Simulation summary

| formula | space group | system | lab value | method | remark | volume [Å³ per atom] |
|---|---|---|---|---|---|---|
| skippenite (Bi2Se2Te) | R-3m | +3.6% strain applied along the [0001] axis | unstrained Bi2Se2Te (R-3m): volume = 29.43 Å³/atom (diffraction) | rVV10 | - | 32.5 |
| SrMg5Pb2O | Cm | - | - | DFT-HSE06 | - | 22.6 |
| B1 TaC | - | - | volume = 11.04 Å³/atom (diffraction) | WC | - | 11.0 |
| GaIn2N3 | Amm2 | - | - | DFT-r2SCAN | - | 13.7 |
| Y2Sc2InN5 | C2 | - | - | DFT-PBEsol | - | 12.7 |
| BaIn4Bi2 | C2/m | - | - | DFT-PBEsol | - | 30.0 |
| C34H24Te2 | C2/c | - | - | HSE06+D3(BJ) | - | 10.2 |
| V5Pt7 | C2/m | - | - | PET-OMat-S (machine-learned potential) | - | 14.5 |
| Gd4PtHg2Ga | Pmmm | -0.75% uniaxial strain along [010] | - | SevenNet-l3i5 (machine-learned potential) | - | 24.9 |
| Ta4VWMn2 | P4/mmm | +2% isotropic strain within the (001) plane | - | PET-MAD-S 1.6 (machine-learned potential) | - | 15.8 |
| ZrTiCo2 | P4/mmm | ordering with P4/mmm symmetry, 67% of pairs unlike | - | PET-OMat-S (machine-learned potential) | - | 14.8 |
| Au2GaS3 | Cc | - | - | DFT-PBEsol | - | 20.9 |
| TiPdNiAl | P-6m2 | +2% isotropic strain within the (10-10) plane | - | EAM (force field) | - | 16.4 |
| ZrAgIn | P-62m | - | - | PET-MAD-S 1.6 (machine-learned potential) | - | 20.3 |
| Sc4Ir3 | R-3m | - | - | DFT-r2SCAN | - | 18.6 |
| B7As3Bi4 | R3m | - | - | PET-OMAD-S (machine-learned potential) | - | 17.3 |
| PtPdGeSi | Pm | - | - | DFT-r2SCAN | - | 15.6 |
| Ru2RhNi2Ti5 | R-3m | - | - | DFT-PBEsol | - | 13.8 |
| Ba2PtFeZn6 | Fm-3m | at 2 GPa | - | DFT-r2SCAN | - | 21.6 |
| Ru6Al5Si | Cmmm | - | - | DFT-HSE06 | - | 12.9 |
| Hg2Cd6S7Se | P3m1 | - | - | DFT-PBEsol | - | 25.4 |
| Ba2CdB2O6 | R-3m | - | - | DFT-PBEsol | - | 13.4 |
| InSeO3H | P-1 | - | - | SevenNet-0 (machine-learned potential) | - | 14.5 |
| double perovskite LiLa2TaO6 | - | - | - | DFT-HSE06 | - | 13.0 |
| MnMoO4 | P4/nbm | - | MnMoO4 (C2/m): volume = 14.23 Å³/atom (diffraction) | DFT-r2SCAN | not the ground state | 11.1 |
| CoPt2Pd | P4/mmm | - | - | DFT-r2SCAN | - | 14.3 |
| Rb2KNb3O9 | P3m1 | - | - | PET-OMat-S+D3(BJ) (machine-learned potential) | - | 13.7 |
| Bi2PbO5 | Cmc2_1 | - | - | MACE-MPA-0 (machine-learned potential) | - | 17.0 |
| anatase HfO2 | - | - | HfO2 (P21/c): volume = 11.53 Å³/atom (diffraction) | DFT-r2SCAN | - | 13.8 |
| InB4N2As3 | R3m | - | - | DFT-PBEsol | - | 12.3 |
| AgCu2S2O10 | C2/m | - | - | PET-OMat-S (machine-learned potential) | - | 13.6 |
| BeZn4Te5 | I-4 | - | - | PET-MAD-S 1.6 (machine-learned potential) | - | 27.3 |